Within LDA, TlPbI3 in Pm-3m is found to have a bulk modulus of 22 GPa.
Within PET-MAD-S 1.6 (machine-learned potential), AgCuSn8 in C222, No. 21 is found to have a bulk modulus of 52 GPa.
Within PBEsol, SnZn3Zr4O12 in Im-3, No. 204 is found to have a bulk modulus of 195 GPa.
Experimentally, SbO2 (β) has a bulk modulus of 105 GPa. SbO2 in Fm-3m was studied in PET-MAD-S 1.6 (machine-learned potential), where its bulk modulus equals 198 GPa.
In2GaAl3Sb6 in Cm, No. 8 was studied in PET-MAD-S 1.6 (machine-learned potential), where its bulk modulus equals 48 GPa.
Within PET-OMat-S (machine-learned potential), Cr3Ge2 in P-6m2, No. 187 is found to have a bulk modulus of 71 GPa.
Ge2SnN4 in R3m, No. 160 was studied in PET-OMAD-S (machine-learned potential), where its bulk modulus equals 200 GPa.
Sn3SiC4 in Amm2, No. 38 (ordered variant in Imm2) was studied in MACE-MPA-0 (machine-learned potential), where its bulk modulus equals 153 GPa.
Cd4Zn2S5Te in P3m1 was studied in PET-OMAD-S (machine-learned potential), where its bulk modulus equals 59 GPa.
In the lab, unstrained TaN (P-62m) shows a bulk modulus of 288 GPa (powder, synchrotron X-ray diffraction in a diamond anvil cell). TaN in P-6m2, No. 187 (keeping the VN lattice) was studied in PET-OMat-S (machine-learned potential), where its bulk modulus equals 863 GPa.
HfSSe in P3m1, No. 156 was studied in rev-vdW-DF2, where its bulk modulus equals 41 GPa.
Ga6SbPSe4 in C2/m was studied in PET-MAD-S 1.6 (machine-learned potential), where its bulk modulus equals 58 GPa.
Within PET-OMat-S (machine-learned potential), Ga2AlAs3 in Cc is found to have a bulk modulus of 62 GPa.
When unstrained HgS (α (cinnabar), P3121) is measured, the bulk modulus is 19.4 GPa (298 K). rock salt HgS (keeping the CdS lattice) was studied in PBE, where its bulk modulus equals 81 GPa.
In the lab, BN (R3m) shows a bulk modulus of 33.4 GPa (rhombohedral, energy-dispersive XRD). Within rVV10, r-BN is found to have a bulk modulus of 139 GPa.
PbSnMoO6 in P312, No. 149 was studied in SevenNet-0 (machine-learned potential), where its bulk modulus equals 77 GPa.
Experimentally, GaAs (zincblende, F-43m) has a bulk modulus of 75.5 GPa (300 K). rock salt GaAs was studied in PET-OMat-S (machine-learned potential), where its bulk modulus equals 60 GPa.
GaAlP2 in R3m, No. 160 was studied in LDA, where its bulk modulus equals 82 GPa.
CoPtNi in P3m1, No. 156 was studied in SevenNet-0 (machine-learned potential), where its bulk modulus equals 246 GPa.
Experiment gives Ta (Im-3m) a bulk modulus of 194 GPa (bcc, isothermal, Birch-Murnaghan fit, static compression). Within RPBE, bcc Ta is found to have a bulk modulus of 187 GPa.
Within PET-OMat-S+D3(BJ) (machine-learned potential), Hg2SSe in Pmc21, No. 26 is found to have a bulk modulus of 51 GPa.
Co3Fe2Ni in Pmm2, No. 25 was studied in MEAM (force field), where its bulk modulus equals 201 GPa.
Fe2Co5Ni3 in P3m1, No. 156 was studied in EAM (force field), where its bulk modulus equals 167 GPa.
L12 Ni3Pt in Pm-3m, No. 221 was studied in LDA, where its bulk modulus equals 267 GPa.